Calculated properties

We ran r2SCAN on cubic BaMgGe (No. 198) and found that its theoretical largest gap near EF is 0.792 eV and its theoretical highest occupied to lowest unoccupied eigenvalue gap is 0.792 eV.
When triclinic K3Ag3Os3I2Cl16 (No. 1) (long dopant–dopant distance) is calculated with HSE06 (remark: doubtful), the theoretical largest gap near EF is 1.238 eV.
In experiments on undoped AgInO2 (3-layer polytype, R-3m), the band gap is 2.05 eV (powder, diffuse reflectance). When Fe substituting for In in delafossite AgInO2 (R-3m) (25% Fe) is calculated with PBEsol0, the theoretical largest gap near EF is 2.461 eV, the theoretical highest occupied to lowest unoccupied eigenvalue gap is 2.461 eV, the total spin magnetic moment of the cell is 5 μ_B and the largest atomic spin magnetic moment is 4.237 μ_B.
When H replacing O (H_O) (site 2 of 3) in orthorhombic ordered Ba0.5Sr0.5Al2O4 (No. 44) (6.25% H-doped) is calculated with DD-r²SCANH, the theoretical largest gap near EF is 3.841 eV, the theoretical highest occupied to lowest unoccupied eigenvalue gap is 3.299 eV, the total spin magnetic moment of the cell is 1 μ_B and the largest atomic spin magnetic moment is 0.156 μ_B.
In the lab, undoped MgMoO4 (C2/m) shows a band gap of 4.97 eV (single crystal, optical absorption edge). When Sc replacing Mo (Sc_Mo) in wolframite-type MgMoO4 (1 in every 4 substituted) is calculated with HSE06, the theoretical largest gap near EF is 2.224 eV, the theoretical highest occupied to lowest unoccupied eigenvalue gap is 2.224 eV, the total spin magnetic moment of the cell is 3 μ_B and the largest atomic spin magnetic moment is 0.832 μ_B.
We ran LDA on a neutral Sn vacancy defect (Vac_Sn) in orthorhombic BaSn2O3 (No. 52) (24-atom supercell) (remark: doubtful) and found that its theoretical largest gap near EF is 0.709 eV.
When trigonal ScInAlN3 (No. 156) is calculated with HSEsol, the theoretical largest gap near EF is 1.971 eV and the theoretical highest occupied to lowest unoccupied eigenvalue gap is 1.971 eV.
In the lab, B3Si (Imma) shows a band gap of 2.0 eV (diffuse reflectance). We ran HSE06 on B3Si (C2/m) and found that its theoretical largest gap near EF is 2.170 eV and its theoretical highest occupied to lowest unoccupied eigenvalue gap is 2.170 eV.